First-principles data

At the PBEsol level, a 2D form of MgCdCl4 shows a calculated band-gap energy of 4.1 eV.
According to PW91, MgTiO3 (space group C2/c, No. 15) has a calculated band-gap energy of 3.9 eV. Measurements on MgTiO3 (geikielite, R-3) find a band gap of 3.7 eV.
According to PBE0, zinc-blende AlP (space group F-43m) has a calculated band-gap energy of 3.1 eV. Experiment gives it a band gap of 2.45 eV (300 K, indirect).
According to HSE06@PBE, InGaS2 (space group R3m, No. 160) has a calculated band-gap energy of 1.7 eV.
At the HSE06 level, NaCuSe (space group P4/nmm) shows a calculated band-gap energy of 1.3 eV.
At the HSE06 level, Cs2SnGeI6 (space group P4/m, No. 83) (uniaxial strain ∥ [001]: -3%) shows a calculated band-gap energy of 0.9 eV. As measured, Cs2SnGeI6 (alloy, R3m) has a band gap of 1.5 eV (film, optical absorption).
At the HSE06@PBE level, Pb2ZnI6 (space group P3m1, No. 156) (in the unit cell of Pb2CdI6) shows a calculated band-gap energy of 2.2 eV.
According to PBE, Ta3Mo2CrN6 (space group C2/m, No. 12) (biaxially strained by -0.75% in the (001) plane) has a calculated band-gap energy of 0.0 eV.
According to PBEsol, HfZr2CrF12 (space group R-3m, No. 166) (biaxially strained by +3.6% in the (0001) plane) has a calculated band-gap energy of 0.0 eV.
At the LAK level, In2AlP2Sb (space group Imm2, No. 44) (biaxially strained by -1% in the (001) plane) shows a calculated band-gap energy of 1.1 eV.
At the HSE06@PBE level, K2TeOF4 (space group Cmcm, No. 63) shows a calculated band-gap energy of 6.5 eV.
At the WC level, WSiC2 (space group P-4m2, No. 115) shows a calculated band-gap energy of 0.0 eV.
At the r²SCAN level, Ti2Si2N4SO (space group Cm, No. 8) (biaxially strained by -1.5% in the (001) plane) shows a calculated band-gap energy of 2.2 eV.
At the PBE level, Ge3Si3N8 (space group Pm, No. 6) (under +1.5% shear between [100] and [010]) shows a calculated band-gap energy of 3.1 eV.
According to SCAN, W7Mo (space group C2/m, No. 12) (biaxially strained by -2.4% in the (001) plane) has a calculated band-gap energy of 0.0 eV.
According to PBEsol, MnFePtCo5 (space group Pmmm, No. 47) (uniaxial strain ∥ [001]: -2.4%) has a calculated band-gap energy of 0.0 eV.
At the PBEsol level, Cs4BiTaBr12 (space group P-3m1, No. 164) shows a calculated band-gap energy of 0.9 eV.
At the PBE level, HfPtSi2 (space group Pmn21) (-2.4% biaxial strain in the (001) plane) shows a calculated band-gap energy of 0.0 eV.
At the HSE06@PBE level, NaCl-type CdS (starting from the Pmmn structure) shows a calculated band-gap energy of 1.1 eV. As measured, CdS (P63mc) has a band gap of 2.58 eV (at 1.3 K).
According to HSE06@PBE, PbZnSe2 (space group P3m1, No. 156) has a calculated band-gap energy of 1.1 eV.
According to PBE+D3(BJ), LiGaGe (space group P63mc) (-2% biaxial strain in the (0001) plane) has a calculated band-gap energy of 0.0 eV.
At the HSE06 level, cubic CsGeBr3 (space group Pm-3m) shows a calculated band-gap energy of 1.3 eV.
At the HSE06 level, Sr2TiZrO6 (space group P4/mmm, No. 123) shows a calculated band-gap energy of 3.9 eV.
At the HSE06@PBE level, 10H-ZnS (space group P6_3mc, No. 186) (biaxially strained by +1% in the (0001) plane) shows a calculated band-gap energy of 3.3 eV. In experiments on unstrained ZnS (phase not stated), the band gap is 3.7 eV (bulk).
At the PBEsol level, SiO2 (space group Pna2_1, No. 33) (uniaxial strain ∥ [001]: +0.8%) shows a calculated band-gap energy of 5.7 eV. Experiment gives unstrained SiO2 (phase not stated) a band gap of 9.0 eV (300 K).
According to r²SCAN, orthorhombic MgSiN2 has a calculated band-gap energy of 4.8 eV. When it is measured, the band gap is 5.6 eV (wurtzite-type superstructure, orthorhombic, powder, X-ray absorption and emission spectroscopy).
At the r²SCAN level, Na4Mg2SeS3 (space group Amm2) shows a calculated band-gap energy of 3.0 eV.
According to HSE06@PBE, zinc-blende GeC (space group F-43m) has a calculated band-gap energy of 2.4 eV.
At the HSE06@PBE level, alpha-GeTe (space group R3m, No. 160) (biaxially strained by -1% in the (11-20) plane) shows a calculated band-gap energy of 0.5 eV. Measurements on unstrained GeTe (distorted rock salt, R3m) find a band gap of 0.6 eV.
According to HSE06, TiSnS3Se (space group P3m1, No. 156) (remark: doubtful: the step to a band edge, which was taken from another method's bands, may not hold here) has a calculated band-gap energy of 0.6 eV.
At the mBJ level, TiSiC2 (space group P63mc) (+3% biaxial strain in the (0001) plane) shows a calculated band-gap energy of 1.3 eV.
At the HSE06@PBE level, Zn4SSe2Te (space group I-4, No. 82) shows a calculated band-gap energy of 2.1 eV.